DFT results

According to EAM (force field), MoAu4 (C2/m) (+2% biaxial strain in the (010) plane, other dimensions held) has an E<sub>strain</sub> of 13.12 meV per atom and a ⟨σ<sub>∥</sub>⟩ (tension positive) of 5.832 GPa.
At the PBEsol+DMFT level, BaMoSe3 (P63/mmc) (at 2 GPa) shows a largest screened d-shell local moment in the paramagnetic phase of 1.272 μ_B and a largest instantaneous d-shell magnetic moment of 2.101 μ_B.
According to DFT-PBEsol, tetragonal Pb<sub>2</sub>NiCoCa (P4<sub>2</sub>/mmc) has a cell volume per atom of 21.3 Å^3/atom.
According to DFT-r2SCAN, orthorhombic ordered Sn<sub>0.5</sub>Ge<sub>0.5</sub>AlP<sub>2</sub> (Fmm2) has a unit-cell parameter a of 7.714 Å, a b-axis length of 9.130 Å, a c-axis lattice parameter of 9.663 Å, a ρ of 3.604 g/cm^3 and a mean nearest-neighbor separation of 2.378 Å.
According to DFT-r2SCAN, rhombohedral ordered Hf<sub>2</sub>In<sub>0.5</sub>Ga<sub>0.5</sub>C (R-3m) has a cell volume per atom of 16.8 Å^3/atom.
At the DFT-r2SCAN level, tetragonal ZnCu<sub>2</sub>Sr<sub>2</sub>O<sub>2</sub>Se<sub>2</sub> (I4/mmm) shows an E<sub>f</sub> of -1.63 eV atom⁻¹.
According to DFT-PBEsol, rhombohedral BiScMg<sub>2</sub>O<sub>6</sub> (R3) has an electron effective mass m* of 0.49 m_0.
According to DFT-r2SCAN, orthorhombic Np<sub>2</sub>KS<sub>6</sub> (Immm) (remark: doubtful: the average over energy may be far from the value at the Fermi level itself, and can even change the other way) has a DOS near E<sub>F</sub> (about ±0.2 eV) of 0.627 states/eV per atom.
At the vdW-DF-C09 level, monoclinic ReRh<sub>3</sub>As<sub>4</sub> (Pm) (+1% (001) biaxial strain) shows a DOS near E<sub>F</sub> (about ±0.2 eV) of 0.563 states/eV per atom.
According to DFT-r2SCAN, rhombohedral Ga<sub>2</sub>In<sub>5</sub>PSb<sub>6</sub> (R3m) (+2% (0001) biaxial strain) has a unit-cell parameter a of 4.578 Å, a c-axis lattice parameter of 76.22 Å, a ρ of 5.311 g/cm^3, a mean nearest-neighbor separation of 2.723 Å, a minimum distance from In to its nearest neighbors of 2.729 Å and a maximum first-shell bond length around indium of 2.848 Å.
At the PET-OMat-S (machine-learned potential) level, α-NbO<sub>2</sub> (I4<sub>1</sub>/a) shows a cell volume per atom of 12.3 Å^3/atom. As measured, NbO2 (I41/a) has a volume of 11.71 Å³/atom (diffraction).
According to GW (G0W0@PBE), cubic Na<sub>3</sub>SbSe<sub>4</sub> has a calculated direct band gap of 2.037 eV.